DFT results

We ran PET-OMat-S (machine-learned potential) on 2H-Si0.5Ge0.5 and found that its volume is 21.9 A^3/atom.

When Y3Ru (Pnma) (-3% biaxial strain in the (001) plane) is calculated with PBEsol, the volume is 24.8 A^3/atom.

When InBN2 (P-6m2) is calculated with rev-vdW-DF2, the volume is 12.0 A^3/atom.

We ran PBEsol on Al5Co2MnNi2 (P4/mmm) and found that its volume is 11.7 A^3/atom.

When AgCrS2 (R3m) is calculated with r2SCAN, the volume is 18.3 A^3/atom. As measured, it has a volume of 17.93 Å³/atom (4 K, diffraction).

When GaAlNAs (P3m1) is calculated with PBEsol, the volume is 16.1 A^3/atom.

We ran MACE-MPA-0 (machine-learned potential) on fluorite-type CoSi2 (Fm-3m) (+1.6% biaxial strain in the (001) plane) and found that its volume is 13.1 A^3/atom. As measured, unstrained CoSi2 (Fm-3m) has a volume of 12.87 Å³/atom (diffraction).

When beta-LiPb (Pm-3m) is calculated with revPBE, the volume is 23.6 A^3/atom. Measurements on it find a volume of 21.84 Å³/atom (diffraction).

When ordered SnGe0.5Si1.5N4 (Pm) (-3.6% uniaxial strain along [001]) is calculated with SevenNet-0 (machine-learned potential), the volume is 12.8 A^3/atom.

We ran PBEsol on Sr2HfPbO6 (Fm-3m) and found that its volume is 14.4 A^3/atom.

When Ti3Hf2C2N3 (R3m) (-2.4% biaxial strain in the (0001) plane) is calculated with PET-OMat-S (machine-learned potential), the volume is 10.4 A^3/atom.

We ran PET-OMat-S+D3(BJ) (machine-learned potential) on B20 CoSi (P2_13) (+1.6% biaxial strain in the (111) plane) and found that its volume is 10.7 A^3/atom.

We ran rev-vdW-DF2 on Sb2PCl (P3m1) and found that its volume is 26.0 A^3/atom.

When ordered Sn0.125Si0.875C (Pm) (-1.5% biaxial strain in the (001) plane) is calculated with GFN1-xTB (tight binding), the volume is 11.2 A^3/atom.

We ran PET-OMAD-S (machine-learned potential) on Ge3SiO8 (C2/m) and found that its volume is 9.0 A^3/atom.

When SiC (Pmma) is calculated with PW91, the volume is 10.9 A^3/atom. Experimentally, SiC (R3m) has a volume of 10.36 Å³/atom (diffraction).

When SrGa2 (P6/mmm) (+1.6% uniaxial strain along [1-100]) is calculated with PBEsol, the volume is 25.6 A^3/atom.

We ran PBE on YIn2AlN4 (I4/mmm) (at 2 GPa) and found that its volume is 12.4 A^3/atom.

When Cu4MgSi (P-6m2) (at 10 GPa) is calculated with r2SCAN, the volume is 11.7 A^3/atom.

When Zr2AgNi (P4/mmm) is calculated with EAM (force field) (remark: doubtful: it relaxed to a cell whose proportions differ from the given one's by over 8%), the volume is 18.2 A^3/atom.

When PdPt2 (P6_3/mmc) is calculated with EAM (force field), the volume is 15.4 A^3/atom.

We ran r2SCAN on cubic GeTe and found that its volume is 26.6 A^3/atom. In the lab, it shows a volume of 27.16 Å³/atom (diffraction).

When Ca2SnZrO6 (Fm-3m) (at 20 GPa) is calculated with PET-MAD-S 1.6+D3(BJ) (machine-learned potential), the volume is 12.1 A^3/atom.

We ran Stillinger-Weber (force field) on Cd3HgZn2S6 (Cm) and found that its volume is 23.1 A^3/atom.